First-principles data

crystal & symmetry & system & experiment & functional & result \\
\hline
ordered Nb$_{0.25}$Ta$_{0.75}$ & P4/mmm & on the lattice of NbMo3 & - & r2SCAN & resistivity times mean free path, ρλ (in the basal plane) 4.065 10⁻¹⁶ Ω m²; resistivity times mean free path, ρλ (along c) 3.849 10⁻¹⁶ Ω m² \\
strontium fluorochloride & F$\bar{4}$3m & - & SrClF (P4/nmm): volume 19.74 Å³/atom (diffraction) & vdW-DF-C09 & volume 22.4 Å³ per atom \\
Mo$_2$AsB & P$\bar{6}$m2 & - & - & r2SCAN & elastic constant C13 173.1 GPa; elastic constant C33 497.6 GPa; elastic constant C44 180.4 GPa; Poisson's ratio (Hill average) 0.258; longitudinal speed of sound in a polycrystal 6.939 km/s; transverse speed of sound in a polycrystal 3.963 km/s \\
NiAgCu2 & I4/mmm & - & - & optB88-vdW & volume 13.1 Å³ per atom \\